{"compound": "rhombohedral Bi2FeO6Sc", "space_group": "R3", "system": "Fe_Bi^{0} defect (site 2 of 2), supercell of 30 atoms", "method": "DFT (PBEsol)", "remark": "not the ground state", "mean outward relaxation of the nearest neighbours around the defect [Å]": -0.194, "max. displacement of host atoms [Å]": 0.327}
{"compound": "orthorhombic Al2AsGaSb2", "space_group": "Imm2", "method": "DFT (PBEsol)", "lattice parameter a [Å]": 4.246, "lattice parameter b [Å]": 12.70, "c lattice constant [Å]": 5.978, "ρ [g/cm3]": 4.554, "avg. NN distance rNN [Å]": 2.532, "shortest interatomic distance [Å]": 2.463}
{"compound": "monoclinic Ge6Si5Sn", "space_group": "Pm", "system": "V_Si^{0} defect (site 2 of 5), 24-atom cell, μi = μi(pure element)", "method": "revPBE", "remark": "doubtful: it includes the strain energy of another functional's geometry", "formation energy E_f [eV]": 1.82}
{"compound": "PbSnSeTe", "space_group": "R3m", "system": "(11-20) surface, 6.7 Å film", "method": "LAK", "remark": "doubtful: it includes the strain energy of another functional's geometry", "surface formation energy [J/m²]": 0.32}
{"compound": "cubic Co3O4 (tricobalt tetraoxide)", "space_group": "Fd-3m", "system": "V_Co^{0} defect (4-fold site), 28-atom supercell, Co-rich conditions", "method": "DFT (PBE)", "formation energy E_f [eV]": 1.64}
{"compound": "cubic spinel cadmium indium oxide", "method": "DFT (PBEsol)", "formation enthalpy [eV atom⁻¹]": -1.55}
{"compound": "monoclinic hafnium dioxide", "space_group": "P2_1/c", "experiment": "smallest direct gap 5.61 eV (monoclinic, powder, 300 K, diffuse reflectance)", "method": "HSE06@PBE", "theoretical minimum direct band gap [eV]": 5.972}
{"compound": "rhombohedral CdGaInO4", "space_group": "R3m", "system": "V_In^{0} defect, supercell of 28 atoms", "method": "LAK", "total spin magnetic moment of the cell [μB]": 3, "max. atomic spin moment ms [μB]": 0.471}
{"compound": "Rb2CO3", "space_group": "P63/mcm", "system": "(10-11) surface, 4.1 Å film", "method": "DFT (PBEsol)", "surface formation energy [J/m²]": 0.10}
{"compound": "trigonal S3SeTiZr", "space_group": "P3m1", "system": "Cl_Se defect, substitution level 1/4", "method": "rev-vdW-DF2", "remark": "doubtful", "substitution energy [eV]": -0.95}
{"compound": "trigonal NiPd5", "space_group": "P-3m1", "method": "DFT (PBE)", "lattice parameter a [Å]": 2.765, "c lattice constant [Å]": 13.35, "ρ [g/cm3]": 11.11, "avg. NN distance rNN [Å]": 2.681, "shortest interatomic distance [Å]": 2.597}
{"compound": "IrPtGeSi", "space_group": "Pmn21", "method": "MACE-MPA-0 (machine-learned potential)", "formation enthalpy [eV atom⁻¹]": -0.56}
{"compound": "tetragonal ThOS (thorium oxide sulfide)", "space_group": "P4/nmm", "system": "(1 0 0) facet, film thickness 7.9 Å", "method": "DFT (PBEsol)", "surface formation energy [J/m²]": 1.10}
{"compound": "cubic Mn2SnW", "space_group": "Fm-3m", "system": "(1 1 0) facet, film thickness 6.5 Å", "method": "PET-OMat-S (machine-learned potential)", "surface formation energy [J/m²]": 1.71}
{"compound": "rhombohedral SeSnTeZn", "space_group": "R3m", "system": "(11-20) facet, film thickness 10.2 Å", "method": "DFT (PBEsol)", "theoretical band gap [eV]": 1.02}
{"compound": "tetragonal Ba2FeTaO6 (barium iron tantalate)", "space_group": "P4/mmm", "system": "V_Ba^{0} defect, 30-atom cell, μi = μi(pure element)", "method": "DFT (PBE)", "remark": "not the ground state", "formation energy E_f [eV]": 6.35}
{"compound": "rhombohedral CoPd", "space_group": "R-3m", "system": "(11-20) facet, film thickness 4.0 Å", "method": "DFT (PBE)", "work function φ [eV]": 4.62}
{"compound": "rhombohedral ScAlO3 (scandium orthoaluminate)", "space_group": "R32", "system": "P_O defect (next to 2 Al and 2 Sc), substitution level 1/24", "method": "DFT (r2SCAN)", "total spin magnetic moment of the cell [μB]": 1, "max. atomic spin moment ms [μB]": 0.337}
{"compound": "Ba2SnO4 (dibarium stannate)", "system": "(001)-oriented film, approximately 13 Å thick", "method": "DFT (LDA)", "electron affinity χ [eV]": 1.40}
{"compound": "monoclinic Cl2InTe2Y", "space_group": "Pc", "method": "PET-OMat-S+D3(BJ) (machine-learned potential)", "remark": "without LO-TO splitting", "top zone-centre optical mode [1/cm]": 250}
{"compound": "orthorhombic magnesium germanium nitride", "method": "PET-OMat-S (machine-learned potential)", "atomic volume [Å3/atom]": 12.1}
{"compound": "rhombohedral MgO2Zn", "space_group": "R3m", "method": "SevenNet-0 (machine-learned potential)", "atomic volume [Å3/atom]": 12.3}
{"compound": "A15 Nb3Al", "space_group": "Pm-3n", "system": "Zn substituting for Al, 25% Zn", "method": "DFT (PBE)", "density of states within about 0.4 eV of the Fermi energy [states/eV per atom]": 1.310}
{"compound": "trigonal CN2Ti3", "space_group": "P-3m1", "system": "(10-10) facet, film thickness 5.2 Å", "method": "DFT (PBE)", "remark": "doubtful: the average over energy may be far from the value at the Fermi level itself, and can even change the other way", "density of states within about 0.2 eV of the Fermi energy [states/eV per atom]": 0.477}